Simulation summary

## Sr2TaPbO6 (P4/mmm), at 5 GPa
PET-OMAD-S (machine-learned potential) results
cell volume per atom: 14.4 Å³ per atom

## NbWMo2 (P2/m), (001)-plane biaxial strain: +1%
PET-OMat-S (machine-learned potential) results
cell volume per atom: 16.6 Å³ per atom

## WMoSiN (Pmm2)
DFT (LDA) results
mean density of states in a window of roughly ±0.2 eV centred on E_F: 0.425 states/eV per atom
⟨v_F⟩: 3.670 10⁵ m/s

## CsLiMoSe4 (F-43m)
DFT-PBEsol results
cell volume per atom: 45.8 Å³ per atom

## Hf3NbFe8 (P3m1), uniaxial strain ε = -1.6% along [0001]
DFT-PBE results
average transverse strain: 0.449 %

## ordered In0.5Ga0.5As0.5Sb0.5 (P3m1), under biaxial strain of +1% in the (0001) plane, other dimensions fixed
DFT-PBE results
average distance from each atom to its closest neighbor: 2.673 Å
min. Sb–1NN distance: 2.709 Å
maximum first-shell Sb–neighbour separation r_max: 2.796 Å

## SrAl2Si2 (P-3m1), at 1 GPa
DFT-r2SCAN results
mean density of states in a window of roughly ±0.2 eV centred on E_F: 0.090 states/eV per atom
melting point: 1320 K
experimental value: SrAl2Si2 (P-3m1) at ambient pressure: melting point 1293 K (thermal analysis)

## gallium(II) sulfide (GaS), isolated sheet
DFT-r2SCAN results
electron affinity (EA): 3.70 eV

## ordered Cd0.5Zn0.5S0.5Se0.5 (P3m1), at the lattice parameters of MgZnSSe
DFT-PBE results
calculated energy band gap: 1.00 eV
experimental value: Cd0.5Zn0.5S0.5Se0.5 (wurtzite, P63mc): band gap 2.45 eV (film, 300 K, optical transmission)

## ZrNbC2 (R-3m)
PET-OMAD-S (machine-learned potential) results
remark: without LO-TO splitting
highest Γ-point phonon frequency: 667 cm^-1

## Pb3Ti2SnO9 (Pm), (001)-plane biaxial strain: -2%
PBE+U results
remark: doubtful
CBM effective mass: 0.45 m0

## K3Sb (P63/mmc), -1% biaxial strain in the (0001) plane
DFT-PBEsol results
wavenumber of the lowest-lying optical phonon at the Brillouin zone centre (negative if imaginary): 37.27 cm^-1